First-principles data

SiO2 (Fddd, orthorhombic), (001) in-plane biaxial strain of -0.5% by BLYP => atomic volume 14 Å^3/atom [expt.: unstrained SiO2 (P3221): volume 12.56 Å³/atom (298 K, diffraction)]
L21 Co2FeAl by PBE (remark: doubtful) => D(E) averaged from about 0.2 eV below to about 0.2 eV above E_F 0.254 states/eV per atom, spin polarisation in the vicinity of the Fermi level 68.71 %
YIn2Ga9N12 (P1, triclinic), (010) in-plane biaxial strain of +1.5% by PBE => electron effective mass 0.12 m_e
Mn2FePd3 (Cmmm, orthorhombic), +5.4% shear deformation between [100] and [001] by LDA (remark: doubtful) => maximum distance from Fe to its first-shell neighbors 2.696 Å
ordered ZnTe0.5S0.5 (P-4m2, tetragonal) by r2SCAN => hole conductivity effective mass (directional harmonic mean) 0.283 m_e
Ba3TaRu2O9 (P4/mmm, tetragonal) by SevenNet-l3i5 (machine-learned potential) (remark: not the ground state; without LO-TO splitting) => highest-frequency Γ mode without LO–TO splitting 638 cm^-1
Nb2Ti6Si7Ge (Pmmm) by r2SCAN => D(E) averaged from about 0.4 eV below to about 0.4 eV above E_F 0.551 states/eV per atom
GaB3N3As (Pmm2, orthorhombic), pressure: 2 GPa by LDA => calculated VBM–CBM gap 0.9 eV
Na2TeO3 (Pma2, orthorhombic), under uniaxial strain of +0.75% in the [100] direction by PBEsol => calculated VBM–CBM gap 2.5 eV
ZrSi2C3 (I-4m2, tetragonal) by r2SCAN => density ρ 4.143 g/cc, mean distance to the closest neighbouring atom 1.958 Å, cell length a 3.233 Å, c-axis length 14.07 Å, average Zr-site bond length (4 nearest neighbors) 2.153 Å
ScGe2SbTe5 (P3m1, trigonal), under uniaxial strain of -0.8% in the [1-100] direction by rev-vdW-DF2 => calculated minimum direct band gap 0.400 eV
B2 RuAl by PBEsol => cell length a 2.976 Å, density ρ 8.064 g/cc, mean distance to the closest neighbouring atom 2.578 Å, shortest Ru–neighbor distance in the first coordination shell 2.578 Å, maximum distance from Ru to its first-shell neighbors 2.578 Å [expt.: a = 2.992 Å (quoted from Fleischer et al.), density 7.87 g/cm³ (CsCl type (B2), theoretical density)]
CuGaTi2S6 (P4/mmm, tetragonal) by PBE => ΔH_f -0.3 eV atom⁻¹
Hf3TiO8 (I-42m), -2.4% uniaxial strain along [110] by r2SCAN (remark: doubtful) => electron effective mass 2.76 m_e
Li4GeO4 (P-1, triclinic), (001) in-plane biaxial strain of +2% by PBEsol => calculated VBM–CBM gap 3.9 eV
Cu2GaInSe4 (I-4) by PBEsol => density ρ 5.709 g/cc, mean distance to the closest neighbouring atom 2.423 Å, cell length a 5.667 Å, c-axis length 11.37 Å, average In-site bond length (4 nearest neighbors) 2.607 Å
AlInGa6P2As6 (Cm, monoclinic), +2.25% shear deformation between [100] and [010] by LDA => energy difference ΔE with respect to the unstrained lattice 1.653 meV/atom, stress in shear 1.062 GPa
Rb2SiF6 (Fm-3m, cubic), +1% axial strain along [111] at fixed cross-section by PBEsol (remark: without LO-TO splitting) => highest-frequency Γ mode without LO–TO splitting 713 cm^-1 [expt.: unstrained Rb2SiF6 (Fm-3m): highest zone-centre phonon 732 cm⁻¹ (powder, infrared absorption in Nujol mull)]
Pb2FeBiO6 (Fm-3m), at 7.5 GPa by PBEsol (remark: not the ground state; doubtful: the k-mesh, or the interpolation on it, may be too coarse) => total magnetic moment per atom 0.3 Bohr magnetons per atom
LiYZnP2 (Pmmm) by PBEsol+SOC => D(E) averaged from about 0.2 eV below to about 0.2 eV above E_F 0.223 states/eV per atom
Hg3ZnSSe3 (R3m, rhombohedral), constrained to the Cd3ZnSSe3 lattice by PBE => bulk modulus 53 GPa
YTaO4 (P-4m2, tetragonal), pressure: 9 GPa by HSE06@PBE => calculated VBM–CBM gap 4.3 eV [expt.: YTaO4 (phase not stated) at ambient pressure: optical gap 5.0 eV (luminescence excitation spectrum)]
corundum (Al2O3) by PBE => atomic volume 9 Å^3/atom [expt.: volume 8.47 Å³/atom (diffraction)]
NbReS4 (P-6m2) by r2SCAN => D(E) averaged from about 0.2 eV below to about 0.2 eV above E_F 0.556 states/eV per atom, spin polarisation in the vicinity of the Fermi level 20.44 %, max. atomic spin moment m_s 0.542 Bohr magnetons